Simulation summary

rhombohedral ErTaO2S2 in R-3m, no. 166 by DFT-PBEsol → spin polarization P close to the Fermi level -89.39 %, highest spin magnetic moment among all atomic sites 2.607 μ_B
tetragonal strontium titanium ruthenium oxide Sr2TiRuO6 in P4/mbm, no. 127, (001)-plane biaxial strain: +1% by DFT-PBE → lattice strain perpendicular to the (001) planes -0.661 %
orthorhombic nickel trialuminide in Cmmm, no. 65 by DFT-PBE → density ρ 4.069 g/cc, nearest-neighbor distance averaged over all atoms 2.626 Å, lattice parameter along the a axis 5.252 Å, b-axis length 7.570 Å, unit cell dimension c 2.867 Å, Ni-site bond length averaged over the 12 nearest neighbours 2.724 Å; vs expt.: NiAl3 (Pnma): density = 3.957 g/cm³ (X-ray)
α-Ti in P63/mmc by DFT-PBEsol → single-crystal elastic constant C13 83.21 GPa, single-crystal elastic constant C33 199.4 GPa, single-crystal elastic constant C44 41.60 GPa, VRH Poisson's ratio 0.333, aggregate compressional wave velocity VP 6.143 km s⁻¹, polycrystalline transverse sound velocity 3.072 km s⁻¹; vs expt.: C13 = 66 GPa (α (hcp), single crystal, 298 K), C33 = 180.7 GPa (single crystal, 300 K), C44 = 46.5 GPa (single crystal), Poisson's ratio = 0.31 (polycrystal, 298 K, typical value, isotropic), longitudinal speed of sound = 6130 m/s (293 K), transverse speed of sound = 3182 m/s (293 K)
ZrTiO4 in I-4m2, -3% biaxial strain in the (001) plane by DFT (LDA) → calculated electronic band gap 2.56 eV; vs expt.: unstrained ZrTiO4 (alloy, Pbcn): band gap = 3.65 eV (diffuse reflectance at room temperature)
trigonal ordered CuIn0.5Ga0.5O2 in P-3m1, no. 164, under uniaxial strain of +2.4% in the [1-100] direction by MACE-MPA-0 (machine-learned potential) → lowest optical phonon frequency at Γ (imaginary shown as negative) 38.15 1/cm
rhombohedral Nb2Si3C5 in R3m, no. 160 by revPBE → mean atomic volume 12.3 A^3/atom
NbMo in Cmmm, -1.5% biaxial strain in the (100) plane by DFT-PBE → lowest optical phonon frequency at Γ (imaginary shown as negative) 191.6 1/cm
tetragonal intermetallic NiAg2Cu4 in I4mm, no. 107 by EAM (force field) (remark: doubtful: it relaxed to a cell whose proportions differ from the given one's by over 8%) → VRH shear modulus G 30.94 GPa, isotropic Young's modulus in the Voigt–Reuss–Hill (VRH) scheme 84.91 GPa, single-crystal elastic constant C11 139.9 GPa, single-crystal elastic constant C12 75.03 GPa, single-crystal elastic constant C13 115.3 GPa, single-crystal elastic constant C33 153.3 GPa
BaCd2P2 in P-3m1 by DFT-PBE → lattice parameter along the a axis 4.451 Å, unit cell dimension c 7.601 Å, density ρ 5.400 g/cc, nearest-neighbor distance averaged over all atoms 2.803 Å, shortest bond length from Ba to its first coordination sphere 3.265 Å, distance from barium to the furthest atom in its first coordination sphere 3.265 Å; vs expt.: a = 4.402 Å (powder, Guinier X-ray diffraction)
tetragonal ordered Zr0.5Ti0.5S2 in P-4m2, no. 115, at 6 GPa by GFN1-xTB (tight binding) → mean atomic volume 17.4 A^3/atom
purple plague (AuAl2) by DFT-r2SCAN → mean atomic volume 18.2 A^3/atom; vs expt.: volume = 18.00 Å³/atom (diffraction)
tetragonal lithium iron phosphide LiFeP in P4/nmm, no. 129 by DFT-PBE → ΔHf -0.67 eV atom⁻¹
trigonal zirconium molybdenum aluminum nitride Zr3Mo2AlN6 in P3m1, no. 156 by PET-OMAD-S (machine-learned potential) → mean atomic volume 10.7 A^3/atom
BaSrTi2O6 in Fm-3m, +4.5% biaxial strain in the (001) plane by PET-OMat-S (machine-learned potential) → strain energy Es 44.61 meV atom⁻¹, average of the two in-plane principal stresses (tension taken as positive) 11.44 GPa
hexagonal barium vanadium selenide BaVSe3 in P6_3/mmc, no. 194, alternating spin-up and spin-down (0001) planes by DFT (LDA) → density ρ 6.158 g/cc, nearest-neighbor distance averaged over all atoms 2.660 Å